Simulation summary

Q: What does PBE give for CrMoN2 in P-3m1 (-0.5% biaxial strain in the (10-10) plane) (remark: doubtful)?
A: The density of states within about 0.2 eV of the Fermi level is 0.679 states/eV per atom, the mean Fermi velocity is 4.336 10⁵ m/s, the energy relative to the unstrained cell is 1.168 meV/atom and the mean in-plane stress, positive in tension is -3.865 GPa.

Q: What does PBEsol give for rhombohedral Li3Fe3PdO8 in R-3m, #166 ((0001) biaxial strain, ε = -0.8%) (remark: doubtful: two programs disagree under PBEsol)?
A: The density of states within about 0.4 eV of the Fermi level is 0.419 states/eV per atom.

Q: What does PBE+SOC give for hexagonal AlZr in P-6m2, #187?
A: The theoretical band gap is 0.00 eV.
Experiment gives AlZr (Cmcm) a band gap of 0 eV (metallic, no gap).

Task: estimate the PBE result for Au3In3N2Sb2 in P4mm.
Answer: density of states within about 0.2 eV of the Fermi level 0.460 states/eV per atom

Q: What does r2SCAN give for orthorhombic AgCu3O2 in Cmce, #64?
A: The volume is 14.2 Å³/atom.

Q: What does PET-MAD-S 1.6+D3(BJ) (machine-learned potential) give for In2Ga2SSe3 in P3m1 (+1% biaxial strain in the (0001) plane)?
A: The energy relative to the unstrained cell is 1.597 meV/atom and the mean in-plane stress, positive in tension is 0.966 GPa.

Q: What does PBEsol give for ZnAl2GeN4 in Pm (on the lattice of ZnAl2SnN4)?
A: The mean distance to the nearest neighbour is 1.916 Å and the mean distance from the Ge site to its 4 nearest neighbours is 1.929 Å.

Q: What does PET-OMAD-S (machine-learned potential) give for monoclinic Ge2Sb2STe4 in Cm, #8 (remark: without LO-TO splitting)?
A: The highest zone-center phonon is 229 cm-1.

Task: estimate the PET-OMat-S (machine-learned potential) result for rhombohedral Mg7Se2Te5 in R3m, #160.
Answer: volume 32.3 Å³/atom

Task: estimate the LDA result for orthorhombic PtCu5 in Cmmm, #65.
Answer: density of states within about 0.2 eV of the Fermi level 0.312 states/eV per atom

Q: What does r2SCAN give for Ga2CS in P3m1 (+2% biaxial strain in the (0001) plane)?
A: The energy relative to the unstrained cell is 10.70 meV/atom and the mean in-plane stress, positive in tension is 5.140 GPa.

Q: What does r2SCAN give for orthorhombic BaSrHfTiO6 in Pmm2, #25 (remark: doubtful)?
A: The hole mass (harmonic mean over directions) is 1.294 m_e.

Task: estimate the GW (G0W0 from PBE) result for rock-salt CaTe in Fm-3m.
Answer: theoretical band gap 2.75 eV
In experiments on it, the optical gap is 4.1 eV.

Task: estimate the r2SCAN result for RuGe2 in Cmce (-1% biaxial strain in the (001) plane).
Answer: density of states within about 0.4 eV of the Fermi level 0.553 states/eV per atom, energy relative to the unstrained cell 1.691 meV/atom and mean in-plane stress, positive in tension -1.314 GPa

Q: What does PBEsol give for tetragonal VCoB2 in I-4m2, #119 (at the lattice parameters of MnCoB2)?
A: The mean distance to the nearest neighbour is 1.921 Å and the mean distance from the V site to its 7 nearest neighbours is 2.193 Å.

Task: estimate the PBE result for hexagonal GaC in P63/mmc, #194 (remark: doubtful).
Answer: mean distance to the nearest neighbour 2.000 Å, lattice constant a 3.464 Å and lattice constant c 4.915 Å

Q: What does PBE give for tetragonal BaSrNb2O6 in P4/mmm, #123?
A: The density of states within about 0.2 eV of the Fermi level is 0.265 states/eV per atom.

Q: What does MACE-MPA-0 (machine-learned potential) give for orthorhombic Ni3Ag in Cmmm, #65?
A: The volume is 12.6 Å³/atom.

Task: estimate the GW (G0W0 from PBE) result for cubic BaTiO3 in Pm-3m, #221.
Answer: theoretical smallest direct gap 3.175 eV
As measured, BaTiO3 (Pm-3m) has a band gap of 3.41 eV (thermal gap from high-temperature equilibrium conductivity (above 600 C), conductivity minimum vs PO2).

Q: What does PBEsol give for β-Si3N4 (at p = 5 GPa) (remark: without LO-TO splitting)?
A: The highest zone-center phonon is 1064 cm-1.
Experiment gives Si3N4 (P63/m) at ambient pressure a highest zone-centre phonon of 1047 cm⁻¹ (Raman).

Task: estimate the GFN1-xTB (tight binding) result for trigonal MoSSe in P3m1, #156 (+3% biaxial (0001) strain at constant perpendicular cell length) (remark: doubtful: it relaxed to a cell whose proportions differ from the given one's by over 8%).
Answer: theoretical smallest direct gap 0.247 eV

Task: estimate the MACE-MPA-0 (machine-learned potential) result for hexagonal CaBe3O4 in P-62c, #190.
Answer: volume 10.0 Å³/atom

Q: What does WC give for Cu (at p = 3 GPa)?
A: The theoretical band gap is 0.00 eV.
In experiments on Cu (Fm-3m) at ambient pressure, the band gap is 0 eV (a metal, no gap).

Task: estimate the r2SCAN result for IrSi2 in Fm-3m (-1.2% uniaxial strain along [001]) (remark: without LO-TO splitting).
Answer: highest zone-center phonon 319 cm-1

Q: What does PBEsol give for PtCoAl2 in P4/mmm?
A: The density of states within about 0.2 eV of the Fermi level is 0.374 states/eV per atom, the mean Fermi velocity is 5.902 10⁵ m/s, the spin polarisation near the Fermi level is 16.27 %, the shear modulus (Hill average) is 72.51 GPa, the Young's modulus (Hill average) is 193.4 GPa and the elastic constant C11 is 232.7 GPa.

Q: What does r2SCAN give for tetragonal ZrSiS in P4/nmm, #129 (remark: without LO-TO splitting)?
A: The highest zone-center phonon is 344 cm-1.
Experiment gives it a highest zone-centre phonon of 347 cm⁻¹ (tetragonal PbFCl-type, single crystal, 300 K, Raman spectroscopy).

Task: estimate the LDA result for Mg2CdZnO4 in P3m1 (at 3 GPa) (remark: doubtful).
Answer: static dielectric constant 7.6

Q: What does PET-OMAD-S (machine-learned potential) give for rhombohedral Bi in R-3m?
A: The volume is 34.4 Å³/atom.
Measurements on it find a volume of 35.38 Å³/atom (diffraction).

Q: What does PBE+D3(BJ) give for hexagonal MoTaS4 in P-6m2, #187 (at p = 1 GPa)?
A: The volume is 17.7 Å³/atom.

Task: estimate the MACE-MPA-0 (machine-learned potential) result for NaCl-type ScSe.
Answer: volume 20.3 Å³/atom
Experiment gives it a volume of 20.09 Å³/atom (diffraction).

Task: estimate the revTPSS result for trigonal CaSnPbCl6 in P312, #149 ((0001) biaxial strain, ε = -1.2%).
Answer: theoretical band gap 3.13 eV

Task: estimate the MACE-MPA-0 (machine-learned potential) result for orthorhombic RhCo11 in Pmm2, #25 ((100) biaxial strain, ε = +3%).
Answer: volume 11.7 Å³/atom